Simulation summary

1. W2P3 (space group P-6m2): PET-MAD-S 1.6 (machine-learned potential) (remark: without LO-TO splitting) top zone-centre optical mode 543 cm^-1
2. LaRu2GeP (space group I4mm), +2% biaxial strain parallel to (001), zero out-of-plane strain: PBEsol (remark: without LO-TO splitting) top zone-centre optical mode 340 cm^-1
3. Ca2PtO4 (space group Imma): r2SCAN (remark: without LO-TO splitting) top zone-centre optical mode 632 cm^-1
4. ScZnGaAl (space group Pmmm): r2SCAN (remark: without LO-TO splitting) top zone-centre optical mode 325 cm^-1
5. chalcopyrite CdGeAs2 (space group I-42d), +3.6% [001]/[110] shear strain: PET-OMAD-S (machine-learned potential) (remark: without LO-TO splitting) top zone-centre optical mode 261 cm^-1 [expt.: unstrained CdGeAs2 (I-42d): highest zone-centre phonon = 273.7 cm⁻¹ (room-temperature micro-Raman)]
6. CaF2-type NiSi2, +3% [110] uniaxial strain: r2SCAN (remark: without LO-TO splitting) top zone-centre optical mode 360 cm^-1
7. HfZrMn4 (space group F-43m), -0.5% [110] uniaxial strain: PET-OMat-S (machine-learned potential) (remark: without LO-TO splitting) top zone-centre optical mode 311 cm^-1
8. BaZn3Ga (space group I4mm): PBEsol (remark: without LO-TO splitting) top zone-centre optical mode 175 cm^-1
9. NiCu2Pt (space group P4/mmm): PET-OMAD-S (machine-learned potential) (remark: without LO-TO splitting) top zone-centre optical mode 246 cm^-1
10. Mg2Pd2Zn (space group Immm): PET-OMat-S (machine-learned potential) (remark: without LO-TO splitting) top zone-centre optical mode 286 cm^-1
11. LuAl (space group Pm-3m): LDA (remark: without LO-TO splitting) top zone-centre optical mode 246 cm^-1
12. AuNO2F6 (space group P2/m): rVV10 (remark: without LO-TO splitting) top zone-centre optical mode 2308 cm^-1
13. β-W: r2SCAN (remark: without LO-TO splitting) top zone-centre optical mode 251 cm^-1
14. K4Au4Se2TeS (space group Imm2): r2SCAN (remark: without LO-TO splitting) top zone-centre optical mode 323 cm^-1
15. CaAg2 (space group Imma): HISS (remark: without LO-TO splitting) top zone-centre optical mode 181 cm^-1
16. YAuO2 (space group R-3m): PBEsol (remark: without LO-TO splitting) top zone-centre optical mode 659 cm^-1
17. Cd2GeSiN4 (space group I-4), in the unit cell of Zn2GeSiN4: GAM (remark: without LO-TO splitting) top zone-centre optical mode 944 cm^-1
18. NbCoMo4 (space group Cmmm): r2SCAN (remark: without LO-TO splitting) top zone-centre optical mode 251 cm^-1
19. In2Ga4NP4As (space group P1), -0.5% (100) biaxial strain: PET-OMAD-S+D3(BJ) (machine-learned potential) (remark: without LO-TO splitting) top zone-centre optical mode 551 cm^-1
20. Li3Sn (space group Fm-3m), at 3 GPa: AM05 (remark: without LO-TO splitting) top zone-centre optical mode 425 cm^-1
21. AlInGa2S4Se2 (space group P1), +2.4% [010] uniaxial strain, lateral dimensions fixed: r2SCAN (remark: without LO-TO splitting) top zone-centre optical mode 427 cm^-1
22. SrAl2B2O7 (space group R32): r2SCAN (remark: without LO-TO splitting) top zone-centre optical mode 1278 cm^-1
23. thortveitite-type Sc2Ge2O7 (space group C2/m): MACE-MPA-0+D3(BJ) (machine-learned potential) (remark: without LO-TO splitting) top zone-centre optical mode 943 cm^-1
24. CdZnGeSe4 (space group I-4): PET-MAD-S 1.6+D3(BJ) (machine-learned potential) (remark: without LO-TO splitting) top zone-centre optical mode 276 cm^-1
25. Pt2RhCu3 (space group P4/mmm): PBEsol (remark: without LO-TO splitting) top zone-centre optical mode 253 cm^-1
26. AgPbSeF (space group P4/nmm), -1% biaxial strain in the (001) plane: r2SCAN (remark: without LO-TO splitting) top zone-centre optical mode 258 cm^-1
27. Sr2CuInO3S (space group P4/nmm), +1.6% biaxial strain in the (001) plane, other dimensions held: SevenNet-0 (machine-learned potential) (remark: without LO-TO splitting) top zone-centre optical mode 561 cm^-1
28. Na2GeClBr3 (space group Immm): BEEF-vdW (remark: without LO-TO splitting) top zone-centre optical mode 184 cm^-1
29. SrNiCl6 (space group R-3m): PBEsol (remark: without LO-TO splitting) top zone-centre optical mode 338 cm^-1
30. ZnAl2Se4 (space group P-42m), +1.5% [110] uniaxial strain, lateral dimensions fixed: PBEsol+U (remark: without LO-TO splitting) top zone-centre optical mode 397 cm^-1
31. In7N3Sb4 (space group R3): PBEsol (remark: without LO-TO splitting) top zone-centre optical mode 478 cm^-1
32. 1T-NbTe2, +0.75% [11-20] uniaxial strain: rVV10 (remark: without LO-TO splitting) top zone-centre optical mode 243 cm^-1 [expt.: unstrained NbTe2 (monoclinic distorted 1T, C2/m): highest zone-centre phonon = 254.1 cm⁻¹ (Raman spectroscopy)]